- SnO in Pca21: LAK calculated smallest direct gap 2.516 eV; vs experiment: SnO (P4/nmm): smallest direct gap 2.27 eV
- rocksalt PbSe, at 2 GPa: DFT-PBEsol (remark: doubtful: the gap is so narrow that the bands may be crossed or inverted) calculated smallest direct gap 0.049 eV; vs experiment: PbSe (rocksalt, Fm-3m) at ambient pressure: smallest direct gap 0.29 eV (300 K)
- UBa2Na2O2S4 in P-1, +3.6% uniaxial strain along [001], other dimensions held: DFT-HSE06 calculated smallest direct gap 2.754 eV, hole mass (harmonic mean over directions) 1.709 m_e
- HgPbS2 in P-4m2: WC calculated smallest direct gap 0.931 eV
- AlMg2NaSeS3 in Cm, +2% biaxial strain in the (010) plane: DFT-HSE06 calculated smallest direct gap 4.118 eV, energy relative to the unstrained cell 3.473 meV/atom, mean in-plane stress, positive in tension 1.262 GPa
- CO2 in Cc: PBE0 calculated smallest direct gap 10.44 eV
- Ti2ZrHfSe8, two-dimensional (2D) nanosheet, +1% uniaxial strain in its plane, at right angles to a shortest lattice vector: GW (G₀W₀@r2SCAN) calculated smallest direct gap 1.002 eV
- wurtzite-stannite ZnCu2SiS4: DFT-HSE06 calculated smallest direct gap 2.728 eV; vs experiment: smallest direct gap 3.32 eV (wurtz-stannite, 300 K)
- Cd4SeTeS2 in Amm2, -0.8% biaxial strain in the (100) plane: DFT-r2SCAN calculated smallest direct gap 0.834 eV
- NaCs2SbO4 in I-4, at 1.5 GPa: DFT-HSE06 calculated smallest direct gap 4.615 eV
- BaSb3 in P21/c: vdW-DF-C09 calculated smallest direct gap 0.408 eV
- TiBa2O2S2 in P21/m: DFT-PBEsol calculated smallest direct gap 2.475 eV
- C15H10O2 in P-1: GW (G₀W₀@PBEsol) calculated smallest direct gap 3.610 eV
- HgPb2S2Cl2 in C2/m: DFT-HSE06 calculated smallest direct gap 3.271 eV
- BaIn2O4 in R-3m, +3.6% shear strain between [1-100] and [11-20]: HSE06+D3 calculated smallest direct gap 2.702 eV, energy relative to the unstrained cell 1.342 meV/atom, shear stress 0.704 GPa; vs experiment: unstrained BaIn2O4 (monoclinic, P21/c): band gap 2.8 eV (powder, diffuse reflectance)
- AlLaSiO in P63mc: vdW-DF-C09 calculated smallest direct gap 0.903 eV
- C18H12ClN3O3 in P-1: DD-PBE0+SOC calculated smallest direct gap 4.328 eV
- AlInPAs in Pmm2: DFT (LDA) calculated smallest direct gap 0.911 eV
- ZrSe3, two-dimensional (2D) nanosheet, +1.2% biaxial strain in its plane: DFT-r2SCAN calculated smallest direct gap 1.130 eV
- BeCuGaSe3 in Cc, +1% biaxial strain in the (001) plane: PBE0 calculated smallest direct gap 2.680 eV
- HgCdZn3SeTe4 in Pm: DFT-HSE06 calculated smallest direct gap 0.804 eV
- SnTiLi8O8 in Amm2: evGW0@PBEsol calculated smallest direct gap 6.138 eV
- Au2TlKI4 in I222: MN12-SX calculated smallest direct gap 3.368 eV
- Bi2Te3 in C2: r2SCAN+D3(BJ) calculated smallest direct gap 0.656 eV; vs experiment: Bi2Te3 (R-3m): smallest direct gap 0.18 eV
- HfAu3NaTe4 in P-43m: DD-PBE0 calculated smallest direct gap 1.379 eV
- GeSiO4 in C2221, +1.5% biaxial strain in the (010) plane: WC calculated smallest direct gap 4.415 eV
- PbN3I in P21/m: LAK calculated smallest direct gap 2.846 eV
- Ag3HfH7 in Fmm2: DFT-HSE06 calculated smallest direct gap 2.087 eV
- In3ScN4 in P-43m: DFT-HSE06 calculated smallest direct gap 2.093 eV, shear modulus (Hill average) 54.37 GPa, Young's modulus (Hill average) 145.0 GPa, elastic constant C11 184.4 GPa, elastic constant C12 125.7 GPa, elastic constant C44 82.07 GPa
- wurtz-stannite GaCd2AgS4, -4.5% biaxial strain in the (001) plane: DD-RSH-CAM calculated smallest direct gap 2.423 eV; vs experiment: unstrained GaCd2AgS4 (orthorhombic, Pmn21): optical gap 2.15 eV (300 K)
- Ge2SeTe in Cm, +3% biaxial strain in the (001) plane, other dimensions held: DFT (LDA) calculated smallest direct gap 0.462 eV
- MgPb3Sn2Se6 in P3m1: PBE0 (remark: doubtful) calculated smallest direct gap 0.885 eV